Computed values

## NaCoZr2F11 (No. 12)
PBEsol results
net moment: 0.20 μB per atom

## hexagonal Lu2O3, +1.5% biaxial strain in (0001), no Poisson relaxation
PBE+D3 results
remark: without LO-TO splitting
top optical phonon: 500 cm⁻¹
experiment: unstrained Lu2O3 (Ia-3): highest zone-centre phonon 612 cm⁻¹ (Raman)

## MgCdCo4O6 (No. 156), +2.25% equibiaxial strain in (0001)
PBE results
strain normal to the (0001) plane: -2.205 %

## Cd2ZnS3 (Imm2)
PBE results
remark: doubtful
static permittivity: 10.1

## PbCdTe2 (No. 166), +1% equibiaxial strain in (0001)
PET-OMat-S (machine-learned potential) results
volume: 32.3 Å³ per atom

## CTiO4 (No. 216)
PBE results
Poisson's ratio (Hill average): 0.380
longitudinal speed of sound in a polycrystal: 9.292 km/s
transverse speed of sound in a polycrystal: 4.090 km/s
elastic Debye temperature: 538.0 K

## CuTe (No. 225)
LDA results
bulk modulus: 92 GPa

## Ni3Cu3In2 (No. 25)
PET-OMat-S (machine-learned potential) results
remark: without LO-TO splitting
top optical phonon: 239 cm⁻¹

## Pb2HfZrO6 (I4mm)
HSE06 results
calculated band gap: 3.24 eV

## rhodochrosite (MnCO3) (R-3c)
PBE+U results
transverse speed of sound in a polycrystal: 3.507 km/s
elastic Debye temperature: 530.6 K

## Hf2Zr2Se4Te3S, two-dimensional crystal, uniaxial strain of -1% parallel to the shortest primitive vector
PBE results
remark: doubtful
work function: 4.93 eV

## brookite TiO2 (Pbca), -3% uniaxial strain along [001], other dimensions held
PBE results
hole mass (harmonic mean over directions): 1.545 m_e
energy relative to the unstrained cell: 9.885 meV/atom
uniaxial stress, positive in tension: -9.429 GPa
experiment: unstrained TiO2 (anatase, I41/amd): hole mass 0.8 m_e (298 K)

## Au8S (No. 216), at 6 GPa
r2SCAN results
volume: 18.8 Å³ per atom

## GeSi2O6 (No. 21), -2.25% [001] uniaxial strain, lateral dimensions fixed
PBEsol results
calculated smallest direct gap: 4.803 eV

## Al5InP4As2 (Cm)
LDA results
energy of formation: -0.51 eV per atom

## TiMo2SnSe8 (No. 12), uniaxial strain ∥ [001]: -1%
GFN1-xTB (tight binding) results
remark: doubtful: it relaxed to a cell whose proportions differ from the given one's by over 8%
volume: 21.2 Å³ per atom

## 4H-SiC, +1% equibiaxial strain in (0001)
WC results
remark: doubtful: the result may have an error that comes from the set-up or the analysis
mean electron mass: 0.34 electron masses
experiment: unstrained SiC (4H, P63mc): electron mass 0.36 m_e (300 K)

## Fe2O3 (R-3c), -3% uniaxial strain along [0001], other dimensions held
PBE results
remark: doubtful
energy relative to the unstrained cell: 9.894 meV/atom

## KGaHg2 (No. 216)
SCAN results
volume: 25.8 Å³ per atom

## NbP (No. 194), atoms initially in the NiAs-type arrangement
WC results
remark: doubtful
mean Fermi velocity: 3.119 10⁵ m/s

## Y6InGaC2 (No. 225)
PBEsol results
shear modulus (Hill average): 67.17 GPa
Young's modulus (Hill average): 158.9 GPa
elastic constant C11: 183.7 GPa
elastic constant C12: 33.50 GPa
elastic constant C44: 62.36 GPa
Poisson's ratio (Hill average): 0.183

## InGa2Al3N6 (No. 8), +2.4% equibiaxial strain in (010)
PBE results
energy relative to the unstrained cell: 14.72 meV/atom
mean in-plane stress, positive in tension: 8.255 GPa

## PbSnF4 (No. 20), +1% equibiaxial strain in (010)
HSE06@PBE results
calculated smallest direct gap: 4.170 eV
experiment: unstrained PbSnF4 (fluorite, Fm-3m): band gap 3.5 eV (quenched to room temperature)

## AlB7N8 (No. 8)
PET-OMat-S+D3(BJ) (machine-learned potential) results
volume: 9.3 Å³ per atom

## Ba2PbNb3O9 (No. 123), at 5 GPa
r2SCAN results
remark: doubtful
density of states within about 0.4 eV of the Fermi level: 0.260 states/eV per atom

## YScIn2N4 (No. 10)
PBEsol0 results
calculated smallest direct gap: 4.099 eV

## Au4InGa (No. 5)
LDA results
density of states within about 0.2 eV of the Fermi level: 0.292 states/eV per atom

## GeHf3O8 (Cmmm)
PBEsol results
volume: 11.6 Å³ per atom

## Ge2SiN4 (No. 6), uniaxial strain ∥ [010]: +2%
HSE06@PBE results
calculated band gap: 4.46 eV

## CuLi2Sn (No. 225)
LAK results
density of states within about 0.2 eV of the Fermi level: 0.274 states/eV per atom
mean Fermi velocity: 10.94 10⁵ m/s

## Sc3GaN4 (No. 47)
PBEsol results
lattice constant a: 3.123 Å
lattice constant b: 4.452 Å
lattice constant c: 6.193 Å
density: 5.025 g/cm³
mean distance to the nearest neighbour: 2.187 Å

## zinc-blende AlP (F-43m), +2.4% biaxial strain in the (110) plane
PBE results
density: 2.222 g/cm³
mean distance to the nearest neighbour: 2.401 Å
shortest distance from Al to its first shell of neighbours: 2.401 Å
longest distance from Al to its first shell of neighbours: 2.429 Å
strain normal to the (110) plane: -1.318 %
experiment: unstrained AlP (cubic, F-43m): density 2.4 g/cm³ (300 K)